DFT results

According to PET-OMAD-S (machine-learned potential), BiRbTe2 in R-3m has an arithmetic mean of the Voigt and Reuss shear moduli of 15.13 GPa, a VRH Young's modulus of 37.57 GPa, a C11 of 42.86 GPa, a C12 of 9.22 GPa, a C13 of 17.72 GPa and a C33 of 44.49 GPa. According to DFT-PBEsol, AlGa3In2N6 in P3m1 (remark: doubtful) has a static k value of 11.5. According to PET-OMAD-S (machine-learned potential), Ag3TaSe2Te2 in Cmm2 has a formation energy from the elements of -0.26 eV/atom. According to GAM, Ru2SrO6 in P-31m ((10-10) in-plane biaxial strain of -0.8%) has an E_strain of 0.910 meV atom⁻¹ and an average of the two in-plane principal stresses (tension taken as positive) of -0.977 GPa. According to DFT (r2SCAN), scheelite-type VScO4 in I4_1/a has a compression modulus of 175 GPa. In experiments on VScO4 (zircon, I41/amd), the bulk modulus is 178 GPa (300 K, high-pressure powder XRD). At the HSE12 level, Al2Ga2ScN5 in R3m ((0001) in-plane biaxial strain of -0.5%) shows a computed bandgap of 4.26 eV. According to DFT (r2SCAN), CoIrZrMg in F-43m (biaxially strained by +3% in the (110) plane, cell otherwise fixed) has a mean distance to the closest neighbouring atom of 2.744 angstrom, a minimum first-shell coordination distance d_min of Zr of 2.742 angstrom and a longest Zr–neighbour distance in the first coordination sphere of 2.804 angstrom. At the hybrid DFT (HSE06) level, CV2 in P-3m1 (+2% [0001] uniaxial strain) shows a minimum optical phonon frequency ω_min at the Γ point (imaginary modes negative) of 197.5 cm⁻¹. According to TASK, VScO2Br2 in Pmm2 has a net magnetic moment μ of 0.33 μ_B/atom. According to hybrid DFT (HSE06), GaAsO4 in C2221 has an atomic volume of 15.8 Å3/atom. In experiments on GaAsO4 (P3121), the volume is 13.63 Å³/atom (293 K, diffraction). At the hybrid DFT (HSE06) level, ZnCdP4 in Pc shows a computed lowest direct bandgap of 2.481 eV. At the r²SCAN+rVV10 level, NaCd2ScSe3S in Cm shows a harmonic mean of the directional hole effective masses of 0.929 m_0. According to DFT (r2SCAN), alpha-GaCuO2 (+1.6% [0001] uniaxial strain) has a computed bandgap of 1.19 eV. Measurements on unstrained GaCuO2 (R-3m) find a band gap of 2.55 eV (powder, optical absorption). According to rSCAN, Ga4B2N4AsP in Cm (remark: doubtful: it includes the strain energy of another functional's geometry) has an alloy formation enthalpy from the Imm2 parent compounds Ga2BN2P and Ga2BN2As of 1.644 meV atom⁻¹. According to vdW-DF3-opt2, PbAlAg4Sr2Ge2 in C2 (remark: doubtful: it includes the strain energy of another functional's geometry) has a formation energy from the elements of -0.32 eV/atom. At the PET-MAD-S 1.6 (machine-learned potential) level, LuZrPSe in R3m shows an atomic volume of 20.6 Å3/atom. According to HISS, Y6BiO12 in R-3 has a computed bandgap of 0.00 eV. At the PET-OMat-S+D3(BJ) (machine-learned potential) level, AuAgY2Ca2Te6 in Amm2 ((001) in-plane biaxial strain of +2%) shows an E_strain of 4.912 meV atom⁻¹ and an average of the two in-plane principal stresses (tension taken as positive) of 1.342 GPa. According to hybrid DFT (HSE06), Li3Sb in Pm-3n has a computed lowest direct bandgap of 0.915 eV. In experiments on Li3Sb (Fm-3m), the smallest direct gap is 3.1 eV (film, optical). According to DFT-PBEsol, Zn2Cd3STe4 in Cm (remark: without LO-TO splitting) has a highest Γ-point phonon frequency of 286 cm⁻¹. At the rigid-ion Morse (force field) level, SnGeTiO6 in P312 shows a C44 of 132.2 GPa, a ν_H of 0.259, a polycrystalline longitudinal sound velocity of 8.229 km s⁻¹, a transverse sound velocity v_t of the polycrystalline aggregate of 4.692 km s⁻¹ and a Debye temperature derived from elastic moduli of 706.8 K. At the rVV10 level, Pt2NbTaS6Se2 in Cm shows a minimum first-shell coordination distance d_min of Nb of 2.379 angstrom and a longest Nb–neighbour distance in the first coordination sphere of 3.049 angstrom. At the MACE-MPA-0 (machine-learned potential) level, AuLaS2 in C2/m (remark: without LO-TO splitting) shows a highest Γ-point phonon frequency of 361 cm⁻¹. At the optB86b-vdW level, CaN2Cl2 in C2/m shows a computed lowest direct bandgap of 5.550 eV.